Simulation summary

With revPBE, we obtain for beta-brass (CuZn) [Pm-3m, cubic] an incompressibility of 105 GPa. In the lab, it shows a bulk modulus of 116.1 GPa (298 K, adiabatic, from single-crystal elastic constants, ultrasonic). Calculations on Y3Ga5O12 [Ia-3d] with vdW-DF-cx yield an incompressibility of 168 GPa. Measurements on Y3Ga5O12 (Ia-3d) find a bulk modulus of 175 GPa (garnet, single crystal, from measured elastic constants, Brillouin scattering). Calculations on LiF [Fm-3m] with r²SCAN yield an incompressibility of 78 GPa. Experiment gives it a bulk modulus of 67.1 GPa (rocksalt, 293 K). Calculations on tiemannite (HgSe) with r2SCAN0 yield an incompressibility of 55 GPa. In experiments on it, the bulk modulus is 50 GPa (zincblende). Calculations on LaPdBi [F-43m] with B3LYP yield an incompressibility of 67 GPa. With r2SCAN+D3, we obtain for Ti3SiC2 MAX phase an incompressibility of 200 GPa. Experiment gives it a bulk modulus of 190 GPa. Calculations on BIBO (BiB3O6) with B3LYP (remark: it relaxed far from the starting structure) yield an incompressibility of 52 GPa. In experiments on it, the bulk modulus is 38 GPa (high-pressure powder XRD). With AM05, we obtain for zircon GdVO4 an incompressibility of 127 GPa. When it is measured, the bulk modulus is 114.6 GPa (powder, ultrasonic measurements).